Calculated properties

[r2SCAN meta-GGA] TaPd3 (Pmmn, No. 59): mean atomic volume = 15 Å^3/atom [observed: TaPd3 (I4/mmm): volume 15.01 Å³/atom (diffraction)]
[PET-OMAD-S+D3(BJ) (machine-learned potential)] WSBr4 (tungsten thiotetrabromide) (P-1, No. 2), at 2 GPa: mean atomic volume = 24 Å^3/atom [observed: WSBr4 (P21/c) at ambient pressure: volume 29.21 Å³/atom (diffraction)]
[BEEF-vdW] Sr2CuO3 (distrontium cuprate) (Immm, No. 71): mean atomic volume = 15 Å^3/atom [observed: volume 14.54 Å³/atom (diffraction)]
[r2SCAN meta-GGA] Pt3AuAs8 (R-3, No. 148): mean atomic volume = 19 Å^3/atom
[rev-vdW-DF2] AgNCO (Cm, No. 8): mean atomic volume = 14 Å^3/atom
[PBEsol+U] half-Heusler DyAuPb: mean atomic volume = 26 Å^3/atom [observed: volume 25.38 Å³/atom (diffraction)]
[r2SCAN+rVV10] tetragonal rutile tin dioxide, -0.8% uniaxial strain along [110]: mean atomic volume = 12 Å^3/atom [observed: unstrained SnO2 (P42/mnm): volume 11.92 Å³/atom (diffraction)]
[r2SCAN meta-GGA] Pt3Pd5 (I-4m2, No. 119): mean atomic volume = 15 Å^3/atom
[r2SCAN+rVV10] C6H18Si2S (C2/c, No. 15): mean atomic volume = 10 Å^3/atom [observed: volume 10.43 Å³/atom (100 K, diffraction)]
[GAM] CsAg2OCl (P4/mmm, No. 123): mean atomic volume = 28 Å^3/atom
[DFT (PBEsol)] PdCu4 (P42/m), +1.2% biaxial strain in the (001) plane: mean atomic volume = 12 Å^3/atom [observed: unstrained PdCu4 (P42/m): volume 12.44 Å³/atom (diffraction)]
[PET-OMat-S (machine-learned potential)] Cs2PdHgBr6 (I4/mmm), -3% uniaxial strain along [100]: mean atomic volume = 36 Å^3/atom
[TM] BaLa2Ir (R-3m, No. 166), +1% biaxial strain in the (0001) plane: mean atomic volume = 40 Å^3/atom
[DFT-LDA] Ba3Si2Ge2 (Immm, No. 71): mean atomic volume = 27 Å^3/atom
[DFT (PBEsol)] BaCu2SnGe (I4mm, No. 107), -1.2% biaxial strain in the (001) plane: mean atomic volume = 21 Å^3/atom
[r2SCAN meta-GGA] Zr2ScRh3 (Immm, No. 71): mean atomic volume = 18 Å^3/atom
[HSE06+D3] In7GaSe5S3 (P3m1, No. 156), at 1.5 GPa: mean atomic volume = 27 Å^3/atom
[DFT (PBEsol)] Rb2K2AgAuSb2 (Pm, No. 6): mean atomic volume = 35 Å^3/atom
[HSE06 hybrid DFT] Ba3La6CoIr2 (P-31m, No. 162): mean atomic volume = 40 Å^3/atom
[PET-OMat-S (machine-learned potential)] Hf5Ge3 (P63/mcm), at 4 GPa: mean atomic volume = 19 Å^3/atom
[SevenNet-0 (machine-learned potential)] MgTe (magnesium telluride) (F-43m, No. 216), at 1.5 GPa: mean atomic volume = 33 Å^3/atom [observed: MgTe (P63mc) at ambient pressure: volume 32.42 Å³/atom (diffraction)]
[r2SCAN meta-GGA] MgZnAsH (R-3m, No. 166): mean atomic volume = 15 Å^3/atom
[DFT (PBEsol)] BaSrRhH5 (Imm2): mean atomic volume = 15 Å^3/atom
[r2SCAN meta-GGA] Mo2InGaO8 (Imm2), at 7.5 GPa: mean atomic volume = 11 Å^3/atom
[rigid-ion Morse (force field)] BaSrAl4O8 (P-31m, No. 162): mean atomic volume = 13 Å^3/atom
[r2SCAN meta-GGA] TiCo5 (F-43m, No. 216) (remark: doubtful): mean atomic volume = 12 Å^3/atom
[HSE06 hybrid DFT] TaSiSe2 (P63/mmc, No. 194): mean atomic volume = 21 Å^3/atom
[TM] LaAu2Li2 (I4/mmm, No. 139), +1.6% biaxial strain in the (001) plane: mean atomic volume = 21 Å^3/atom
[DFT (PBEsol)] MAX-phase Hf2AlC: mean atomic volume = 16 Å^3/atom
[DFT-LDA] Ba2HfGeO6 (P4/mmm, No. 123): mean atomic volume = 13 Å^3/atom
[PET-OMAD-S (machine-learned potential)] Ca8Mg5Zn (Cmmm, No. 65), at 4 GPa: mean atomic volume = 27 Å^3/atom
[r2SCAN meta-GGA] Hf2Zr2CrN5 (Immm, No. 71), spins alternating (110) planes (remark: doubtful: this method may have relaxed the cell to another structure than the given one): mean atomic volume = 11 Å^3/atom